DFT results

| Crystal | Space group | System | observed | Theory | Atomic volume [Å3/atom] |
|---|---|---|---|---|---|
| TaGeSi | I4mm, tetragonal | - | - | PBEsol | 15 |
| InGa2Al3N6 | P3m1 | -2% uniaxial strain along [0001] | - | PBEsol | 11 |
| CrReO6 (chromium rhenium oxide) | P4mm, tetragonal | - | - | PBEsol | 13 |
| MnBi2Se2Te2 | R3m | +2% biaxial strain in the (0001) plane | - | MACE-MPA-0+D3(BJ) (machine-learned potential) | 29 |
| Hf3Nb4C3N4 | Cm, monoclinic | under uniaxial strain of -0.5% in the [010] direction | - | SevenNet-l3i5 (machine-learned potential) | 12 |
| LiAg3O2 (lithium silver oxide) | Ibam, orthorhombic | (001) biaxial strain, ε = +2.25% | unstrained LiAg3O2 (Ibam): volume = 14.10 Å³/atom (diffraction) | PBEsol | 14 |
| Ni2Au2CdGe (nickel gold cadmium germanide) | P-6m2, hexagonal | - | - | PET-OMat-S (machine-learned potential) | 16 |
| SrAl2ZrO6 (strontium aluminum zirconium oxide) | I-42m, tetragonal | - | - | r2SCAN | 10 |